HISS predicts that hexagonal Cd2Al (P-62m) (remark: doubtful: differences from other cells or methods may come from unequal k-meshes, smearings or other settings) has a density of states within about 0.2 eV of the Fermi level of 0.242 states/eV per atom.

SCAN+rVV10 predicts that monoclinic ordered Si0.5Ge0.375Sn0.125 (Cm) (biaxially strained by -3% in the (001) plane, cell otherwise fixed) has a density of states within about 0.2 eV of the Fermi level of 0.032 states/eV per atom.

r2SCAN gives Y5C (C2/m) a density of states within about 0.4 eV of the Fermi level of 1.150 states/eV per atom.

PBEsol gives ceria (CeO2) (Fm-3m) (+0.5% biaxial strain in the (111) plane) a lowest optical phonon at the zone centre (negative if imaginary) of 274.3 cm⁻¹, a mean lattice thermal conductivity at 300 K of 14.62 W/(m K), a lattice thermal conductivity across the c axis at 300 K of 14.43 W/(m K), a lattice thermal conductivity along the c axis at 300 K of 15.01 W/(m K) and a mean lattice thermal conductivity at 300 K with a single isotope of each element of 14.64 W/(m K). In the lab, unstrained CeO2 (Fm-3m) shows a thermal conductivity of 12.1 W/(m K) (typical insulator ceramic), a thermal conductivity of 10.8 W/(m K) (300 K) and a thermal conductivity of 11.5 W/(m K) (ceramic, 311 K, bulk density 6.20 g/cm3, not fully dense).

HSE06+D3(BJ) gives monoclinic La2AlSbTe6 (Cm) a calculated band gap of 0.99 eV.

HSE12 gives cubic Ba2RuAlO6 (Fm-3m) (remark: not the ground state) a shear modulus (Hill average) of 105.1 GPa, a Young's modulus (Hill average) of 264.4 GPa, an elastic constant C11 of 271.4 GPa, an elastic constant C12 of 137.5 GPa, an elastic constant C44 of 142.2 GPa and a largest spin moment on one atom of 1.815 μB.

r2SCAN gives L12-ordered CoPt3 (sheared by +1.2% between the [110] and [001] axes) a net magnetic moment of 0.77 μB/atom. Experimentally, unstrained Co0.25Pt0.75 (Pm-3m) has a saturation moment per atom of 0.61 μB.

PET-MAD-S 1.6 (machine-learned potential) predicts that tetragonal YHf2N3 (I4/mmm) has a volume of 12.6 Å³/atom.

LDA predicts that tetragonal NiCu2Pt (P4/mmm) has a lowest optical phonon at the zone centre (negative if imaginary) of 143.5 cm⁻¹.

DD-r2SCANH predicts that cubic C (Fd-3m) (-2.4% uniaxial strain parallel to [111]) has a calculated band gap of 5.59 eV. As measured, unstrained C (diamond, Fd-3m) has a band gap of 5.6 eV (0 K).

PBEsol+DMFT predicts that rhombohedral BaLa2Co (R3m) has a largest lasting moment of a d shell in the paramagnet of 0.063 μB, a largest instantaneous moment of a d shell of 1.384 μB and a mass enhancement of the quasiparticles of 1.028.

PBEsol gives tetragonal Li2BaTiO4 (I-42m) a lowest optical phonon at the zone centre (negative if imaginary) of 143.8 cm⁻¹, a mean electronic relative permittivity of 3.789, a long-wavelength refractive index (mean over directions) of 1.946 and a birefringence (extraordinary less ordinary index) of 0.036.

r2SCAN predicts that orthorhombic LaMn2Ge2 (Fmmm) has a lattice constant a of 5.999 Å, a lattice constant b of 6.004 Å, a lattice constant c of 11.17 Å, a density of 6.505 g/cm³, a mean distance to the nearest neighbour of 2.725 Å and a mean distance from Mn to its 4 nearest neighbours of 2.588 Å.

HSE12s predicts that rhombohedral Nb2W5 (R-3m) ((0001) biaxial strain, ε = +1%) (remark: doubtful: differences from other cells or methods may come from unequal k-meshes, smearings or other settings) has a mean in-plane stress, positive in tension of 2.956 GPa.

TM predicts that 4H-Ag has a density of states within about 0.2 eV of the Fermi level of 0.276 states/eV per atom and a mean Fermi velocity of 13.40 10⁵ m/s.

EAM (force field) predicts that tetragonal Zr6Ti4AgAu (I4/mmm) has a lowest optical phonon at the zone centre (negative if imaginary) of 62.45 cm⁻¹.